Mo2Co5Rh [Amm2] | r²SCAN-L | density of states within about 0.2 eV of the Fermi level: 0.666 states/eV per atom | spin polarisation near the Fermi level: -3.22 % | largest spin moment on one atom: 0.689 μB
Y4IrS3 [Cmmm] | DFT (PBEsol) | energy of formation: -1.74 eV per atom
Pb2HgS2Te [Cm] | WC | volume: 27.8 Å³ per atom
Heusler FeCo2Ge, -1% (110) biaxial strain | r2SCAN meta-GGA (remark: doubtful: the average over energy may be far from the value at the Fermi level itself, and can even change the other way) | density of states within about 0.2 eV of the Fermi level: 0.160 states/eV per atom | mean Fermi velocity: 9.485 10⁵ m/s | spin polarisation near the Fermi level: 86.02 %
Mg2PbHg4Se7 [R3m] | r2SCAN meta-GGA (remark: doubtful: the gap is so narrow that the bands may be inverted) | hole mass (harmonic mean over directions): 0.124 m_e
TaWCN [P3m1] | PET-MAD-S 1.6 (machine-learned potential) (remark: doubtful: it relaxed to a cell whose proportions differ from the given one's by over 8%) | shear modulus (Hill average): 125.2 GPa | Young's modulus (Hill average): 332.1 GPa | elastic constant C11: 454.2 GPa | elastic constant C12: 232.4 GPa | elastic constant C13: 247.1 GPa | elastic constant C33: 509.4 GPa
AgSn2Se3 [Immm] | MS0 (remark: doubtful: it includes the strain energy of another functional's geometry) | energy of formation: -0.27 eV per atom
1T-TiS2 [P-3m1], +2% uniaxial strain along [0001] | r²SCAN+D3(BJ) | volume: 19.3 Å³ per atom [experiment: unstrained TiS2 (P-3m1): volume = 19.14 Å³/atom (diffraction)]
NaScO2 [R-3m] | HSE06 hybrid DFT | theoretical band gap: 3.33 eV
V5Ir [Cmmm], pressure: 8 GPa | r2SCAN meta-GGA | longest distance from Ir to its first shell of neighbours: 2.582 Å | change in volume: -3.151 %
Si5CSn4 [R3m], pressure: 1.5 GPa | r2SCAN meta-GGA | lattice constant a: 4.012 Å | lattice constant c: 49.58 Å | density: 4.521 g/cm³ | mean distance to the nearest neighbour: 2.393 Å | shortest distance from C to its first shell of neighbours: 2.203 Å | longest distance from C to its first shell of neighbours: 2.396 Å
AgMnS2 [R3m] | r²SCAN+SOC | theoretical band gap: 0.00 eV
Ag2AsOF5 [Imm2], -1% (001) biaxial strain | DD-RSH-CAM | reflectance at 589 nm: 2.948 % | refractive index at 589 nm: 1.415 | extinction coefficient at 589 nm: 0.000 | refractive index at 193 nm: 1.518 | extinction coefficient at 193 nm: 0.003
Ti [Fm-3m] | MS2 | volume: 17.1 Å³ per atom [experiment: Ti (P63/mmc): volume = 17.66 Å³/atom (diffraction)]
Hf3ZrS8 [R-3m] | rev-vdW-DF2 | mean electron mass: 0.44 electron masses
alpha-AgGaO2 [R-3m], +1.6% strain along the [0001] axis, no transverse cell relaxation | WC | energy relative to the unstrained cell: 3.972 meV/atom | uniaxial stress, positive in tension: 6.486 GPa